Computed values

crystal  space group  system  functional  result  experiment
Sb3Se4  R-3m  -  r²SCAN+D3(BJ)  unit-cell edge length a 4.197 Å; lattice parameter c 37.11 Å; D_calc 5.995 g/cm3; mean nearest-neighbour distance 2.838 Å  -
triclinic C12H10N2Te2  P1  at p = 1.5 GPa  r²SCAN+D3(BJ)  unit-cell edge length a 5.119 Å; b-axis lattice constant 6.847 Å; lattice parameter c 8.593 Å; D_calc 2.612 g/cm3; mean nearest-neighbour distance 1.248 Å; shortest C–X distance (X in the first shell) 1.088 Å  -
monoclinic Ag2Mn3Ir  Pm  (001)-plane biaxial strain: -3%  DFT-PBEsol  unit-cell edge length a 4.488 Å; b-axis lattice constant 4.385 Å; lattice parameter c 4.895 Å; D_calc 11.11 g/cm3; mean nearest-neighbour distance 2.595 Å; shortest Ir–X distance (X in the first shell) 2.553 Å  -
tetragonal Al3Cd4AgBa2  P-4m2  -  DFT-r2SCAN  unit-cell edge length a 4.846 Å; lattice parameter c 11.12 Å; D_calc 5.806 g/cm3; mean nearest-neighbour distance 2.950 Å  -
TiNbRu2Co2  Imm2  +2.25% biaxial strain in the (010) plane  DFT-r2SCAN  unit-cell edge length a 4.880 Å; b-axis lattice constant 4.883 Å; lattice parameter c 7.078 Å; D_calc 9.072 g/cm3; mean nearest-neighbour distance 2.578 Å; shortest Ti–X distance (X in the first shell) 2.858 Å  -
cubic Ir3SmB  Pm-3m  -  DFT-PBEsol  unit-cell edge length a 4.209 Å; D_calc 16.43 g/cm3; mean nearest-neighbour distance 2.279 Å; shortest B–X distance (X in the first shell) 2.104 Å; maximum first-shell bond length around boron 2.104 Å  -
h-ditungsten trinitride  -  +1.2% [0001] uniaxial strain  r²SCAN+D3(BJ)  unit-cell edge length a 2.888 Å; lattice parameter c 15.57 Å; D_calc 12.10 g/cm3; mean nearest-neighbour distance 2.045 Å; shortest W–X distance (X in the first shell) 2.002 Å; maximum first-shell bond length around tungsten 2.216 Å  unstrained W2N3 (P63/mmc): a = 2.89, c = 15.286 Å
orthorhombic CdSnAs2 (cadmium tin arsenide)  Ama2  (001)-plane biaxial strain: -1.5%  DFT-r2SCAN  unit-cell edge length a 8.557 Å; b-axis lattice constant 8.537 Å; lattice parameter c 12.35 Å; D_calc 5.608 g/cm3; mean nearest-neighbour distance 2.600 Å; shortest Sn–X distance (X in the first shell) 2.535 Å  unstrained CdSnAs2 (chalcopyrite, I-42d): density = 5.72 g/cm³
tetragonal AmOBr (americium oxybromide)  P4/nmm  -  rev-vdW-DF2  unit-cell edge length a 3.940 Å; lattice parameter c 7.824 Å; D_calc 9.268 g/cm3; mean nearest-neighbour distance 2.601 Å  a = 3.982, c = 7.644 Å (diffraction)
orthorhombic Ag4TiMg  Cmmm  -0.75% [100] uniaxial strain  DFT-r2SCAN  unit-cell edge length a 4.770 Å; b-axis lattice constant 8.887 Å; lattice parameter c 4.823 Å; D_calc 8.181 g/cm3; mean nearest-neighbour distance 2.796 Å; shortest Ag–X distance (X in the first shell) 2.790 Å  -
La3In2Ga  P-3m1  +0.8% biaxial strain in the (11-20) plane  DFT-r2SCAN  unit-cell edge length a 5.530 Å; lattice parameter c 6.824 Å; D_calc 6.621 g/cm3; mean nearest-neighbour distance 3.339 Å; shortest In–X distance (X in the first shell) 3.347 Å; maximum first-shell bond length around indium 3.971 Å  -
monoclinic AlIn5P6  Pm  (010)-plane biaxial strain: +1.5%  DFT-HSE06  unit-cell edge length a 7.241 Å; b-axis lattice constant 4.080 Å; lattice parameter c 10.24 Å; D_calc 4.319 g/cm3; mean nearest-neighbour distance 2.504 Å; shortest In–X distance (X in the first shell) 2.539 Å  -
tetragonal TiHfCa2O6  I4/m  at p = 3 GPa  DFT-HSE06  unit-cell edge length a 5.453 Å; lattice parameter c 7.924 Å; D_calc 5.672 g/cm3; mean nearest-neighbour distance 2.047 Å; shortest Ti–X distance (X in the first shell) 1.932 Å; maximum first-shell bond length around titanium 1.943 Å  -
triclinic C10H16N2O8Pd  P1  at p = 0.5 GPa  rVV10  unit-cell edge length a 4.764 Å; b-axis lattice constant 5.080 Å; lattice parameter c 13.43 Å; D_calc 2.143 g/cm3; mean nearest-neighbour distance 1.149 Å; shortest C–X distance (X in the first shell) 1.096 Å  C10H16N2O8Pd (P1): a = 4.886, b = 5.16, c = 13.365 Å (single crystal, 200 K, single-crystal X-ray diffraction, on the paper's own axes)
WFeB2  Pnma  +2% uniaxial strain along [001]  DFT-r2SCAN  unit-cell edge length a 5.204 Å; b-axis lattice constant 3.162 Å; lattice parameter c 8.965 Å; D_calc 11.77 g/cm3; mean nearest-neighbour distance 1.976 Å; shortest Fe–X distance (X in the first shell) 2.020 Å  -
monoclinic MoWY2Ge2C  Cm  +1.5% [001] uniaxial strain  DFT-r2SCAN  unit-cell edge length a 11.14 Å; b-axis lattice constant 3.827 Å; lattice parameter c 7.269 Å; D_calc 8.003 g/cm3; mean nearest-neighbour distance 2.341 Å; shortest Ge–X distance (X in the first shell) 2.571 Å  -
CdHg4Se5  I-4  -  DFT-r2SCAN  unit-cell edge length a 9.775 Å; lattice parameter c 6.182 Å; D_calc 7.364 g/cm3; mean nearest-neighbour distance 2.670 Å; shortest Se–X distance (X in the first shell) 2.661 Å; maximum first-shell bond length around selenium 2.682 Å  -
orthorhombic VTiHf2O8  Pmm2  at p = 1.5 GPa  DFT-r2SCAN  unit-cell edge length a 3.827 Å; b-axis lattice constant 3.896 Å; lattice parameter c 9.971 Å; D_calc 6.520 g/cm3; mean nearest-neighbour distance 1.960 Å; shortest Hf–X distance (X in the first shell) 1.991 Å  -
CrFeIr2  P2/m  -  DFT-PBEsol  unit-cell edge length a 4.533 Å; b-axis lattice constant 2.650 Å; lattice parameter c 8.285 Å; D_calc 16.43 g/cm3; mean nearest-neighbour distance 2.525 Å; conventional unit cell angle β 90.27 °  -
rhombohedral Ni2PdCo5  R3m  at p = 10 GPa  DFT-PBEsol  unit-cell edge length a 2.477 Å; lattice parameter c 47.98 Å; D_calc 10.13 g/cm3; mean nearest-neighbour distance 2.418 Å; shortest Co–X distance (X in the first shell) 2.395 Å; maximum first-shell bond length around cobalt 2.595 Å  -
monoclinic BiMn2Na3O6  C2/m  at p = 5 GPa  DFT-HSE06  unit-cell edge length a 5.698 Å; b-axis lattice constant 9.227 Å; lattice parameter c 5.740 Å; D_calc 5.721 g/cm3; mean nearest-neighbour distance 2.048 Å; shortest Na–X distance (X in the first shell) 2.218 Å  -
monoclinic Ni5Co5Fe2  C2/m  (010)-plane biaxial strain: -1%  DFT-PBEsol  unit-cell edge length a 10.28 Å; b-axis lattice constant 3.549 Å; lattice parameter c 7.663 Å; D_calc 9.278 g/cm3; mean nearest-neighbour distance 2.406 Å; shortest Ni–X distance (X in the first shell) 2.406 Å  -
rhombohedral Pb3Sn2Se3Te2  R-3m  -  DFT-r2SCAN  unit-cell edge length a 4.425 Å; lattice parameter c 54.19 Å; D_calc 7.325 g/cm3; mean nearest-neighbour distance 3.112 Å  -
Pu2C3-type yttrium sesquicarbide  -  at p = 8 GPa  DFT-r2SCAN  unit-cell edge length a 8.089 Å; D_calc 5.367 g/cm3; mean nearest-neighbour distance 1.784 Å; shortest Y–X distance (X in the first shell) 2.464 Å; maximum first-shell bond length around yttrium 2.771 Å; ΔV/V_0 -5.502 %  Y2C3 (Pu2C3 type, I-43d): density = 5.09 g/cm³ (X-ray density; prepared at 70 kbar, 1300 C, X-ray diffraction); Y2C3 (Pu2C3 type, cubic, I-43d) at ambient pressure: a = 8.214 Å